DFT results

With r2SCAN, we obtain for ordered K₀.₅Li₀.₅O (space group P6₃/mmc) a conduction-band effective mass of 0.55 mₑ.
With PET-OMat-S (machine-learned potential), we obtain for L12 Ag₃In a cell volume per atom of 19 Å^3/atom. Experimentally, it has a volume of 17.79 Å³/atom (diffraction).
Calculations on anti-La2O3-type Mg₃N₂ with HSE06 yield a theoretical electronic band gap of 2.8 eV. Experiment gives Mg3N2 (anti-bixbyite, Ia-3) a band gap of 2.8 eV.
Calculations on thortveitite-type Sc₂Ge₂O₇ (space group C2/m) (ε_biax = +1.5% in the (100) plane, all other strains zero) with rigid-ion Morse (force field) (remark: without LO-TO splitting) yield a highest phonon wavenumber at q = 0 (without LO–TO splitting) of 1027 cm-1.
Calculations on Na2YBiO4 (space group P2/m) (at 5 GPa) with r2SCAN yield a min. optical phonon freq. at Γ (imag. as negative) of 66.02 cm-1, an ε_∞ (isotropic average) of 4.222 and a mean long-wavelength refractive index of 2.055.
Calculations on Cs3SO4Br (space group P-43m) with vdW-DF2 (remark: doubtful) yield a harmonic average of the effective mass of holes over crystal directions of 5.091 mₑ.
Calculations on NbRh3Ge2 (space group P4/mmm) with SevenNet-0 (machine-learned potential) (remark: without LO-TO splitting) yield a highest phonon wavenumber at q = 0 (without LO–TO splitting) of 185 cm-1.
With r2SCAN, we obtain for Sn₄S₅ (space group I4/m) (ε_biax = -1.2% in the (110) plane) a density of electronic states g(E) within roughly 0.2 eV on either side of the Fermi level of 0.378 states/eV per atom, a total energy per atom referenced to zero strain of 2.234 meV per atom and a mean in-plane stress σ_∥ (positive = tensile) of -1.234 GPa.
With HSE06+D3(BJ), we obtain for ordered Hf₀.₂₅Zr₀.₇₅S₀.₇₅Se₁.₂₅ (space group P3m1) a min. optical phonon freq. at Γ (imag. as negative) of 21.09 cm-1.
With B1WC, we obtain for ordered Ge₀.₂₅Si₀.₇₅ (space group P3m1) a theoretical lowest direct bandgap of 1.479 eV.
Calculations on cubic BaSnO₃ (space group Pm3̄m) with LDA yield a theoretical electronic band gap of 1.0 eV. Measurements on it find a band gap of 2.95 eV (cubic perovskite, single crystal, optical transmission).
With PBEsol, we obtain for ordered K₀.₅Li₀.₅Se₃At (space group R3) a theoretical electronic band gap of 0.9 eV.
With r2SCAN, we obtain for InMgF₃ (space group Pm3̄m) a ΔE_f of -3.0 eV/atom.
Calculations on SrC₂ (space group P4₂/mnm) with r2SCAN+rVV10 yield a mass per unit volume of 3.033 g/cm3, an average nearest-neighbor distance of 1.722 angstrom, an a-axis lattice constant of 4.651 angstrom, a lattice parameter c of 5.651 angstrom and a mean distance between the strontium site and the 2 closest atoms of 2.663 angstrom. In the lab, SrC2 (tetragonal, I4/mmm) shows a density of 3.2 g/cm³.
With PET-MAD-S 1.6 (machine-learned potential), we obtain for BaAgZnAl₂ (space group Imm2) (remark: without LO-TO splitting) a highest phonon wavenumber at q = 0 (without LO–TO splitting) of 282 cm-1.
With PBEsol, we obtain for ScTiN (space group P-6m2) (on the lattice of ScZrN) a density of electronic states g(E) within roughly 0.2 eV on either side of the Fermi level of 0.654 states/eV per atom, a direction-averaged ω_p of 1.795 eV, an ω_p (basal plane) of 1.952 eV, an intraband plasma energy for polarisation parallel to the c axis of 1.430 eV, a ρ_0λ averaged over transport directions of 39.38 10⁻¹⁶ Ω m² and a ρλ perpendicular to the c-axis of 37.23 10⁻¹⁶ Ω m².
Calculations on Ba2Al3InSe4Te4 (space group Pm) with PBEsol yield a cell volume per atom of 32 Å^3/atom.
With SevenNet-l3i5 (machine-learned potential), we obtain for AgMn2TlTe4 (space group I-42m) a bulk elastic modulus of 42 GPa.
With PET-OMAD-S (machine-learned potential), we obtain for ZrPtSi (space group Pnma) a ΔE_f of -1.2 eV/atom.
With PBEsol, we obtain for CaLaAgGa (space group F4̄3m) a cell volume per atom of 25 Å^3/atom.
Calculations on Ta3Ti5 (space group P4/mmm) with HSE06 (remark: doubtful: the k-mesh, or the interpolation on it, may be too coarse) yield a density of electronic states g(E) within roughly 0.2 eV on either side of the Fermi level of 1.184 states/eV per atom.
Calculations on SrGeNb₂O₈ (space group C2/m) with PBEsol (remark: without LO-TO splitting) yield a highest phonon wavenumber at q = 0 (without LO–TO splitting) of 900 cm-1.
With HISS, we obtain for Cu3Au-type Ni₃Sn (+0.8% axial strain in the [001] direction) a cell volume per atom of 12 Å^3/atom. In the lab, unstrained Ni3Sn (Pm-3m) shows a volume of 13.03 Å³/atom (diffraction).
Calculations on Ca₂SbF (space group Pmmn) with WC yield a ΔE_f of -2.2 eV/atom.
Calculations on KRbCrH₅ (space group Pmmm) with HISS (remark: not the ground state) yield a harmonic average of the effective mass of holes over crystal directions of 1.023 mₑ, a Hill shear modulus of 14.74 GPa, a polycrystalline Young's modulus (Hill) of 35.93 GPa, a frequency of the highest optical mode at Γ in the computed cell of 1577 cm-1, a maximum atom-resolved spin moment of 2.410 μ_B and a Rb₂CrH₅–K₂CrH₅ mixing energy (P4/mmm endmembers as reference) of 0.013 meV per atom.
Calculations on HfTi₂SiO₈ (space group Cmm2) (pressurized to 6 GPa) with r2SCAN yield a cell volume per atom of 10 Å^3/atom.
Calculations on ordered ZrSe₁.₅Te₀.₅ (space group P3m1) with rev-vdW-DF2 yield a ΔE_f of -1.3 eV/atom.
Calculations on LiAlSe2 (space group I-42d) (on the lattice of LiAlS2) with r2SCAN yield an ε_s of 7.
Calculations on Cs₂AgTaSe₄ (space group Fddd) with PBEsol yield a harmonic average of the effective mass of holes over crystal directions of 1.308 mₑ, a Hill shear modulus of 7.36 GPa, a polycrystalline Young's modulus (Hill) of 19.07 GPa, a frequency of the highest optical mode at Γ in the computed cell of 279.4 cm-1, a Poisson's ratio (Hill) of 0.296 and a longitudinal wave velocity of the polycrystalline aggregate of 2.190 km s⁻¹.
With PBEsol, we obtain for Cs₂K₂OAt₂ (space group I4/mmm) a conduction-band effective mass of 0.28 mₑ.
With LDA, we obtain for Cr₂Fe (space group P3̄m1) (pressurized to 2.5 GPa) a net spin moment of 0.6 μ_B/atom.
Calculations on Hg3Zn3Se2S2Te2 (space group Cm) with PBEsol yield an aggregate shear-wave velocity V_S of 1.689 km s⁻¹ and an elastic Debye temperature θ_D of 190.3 K.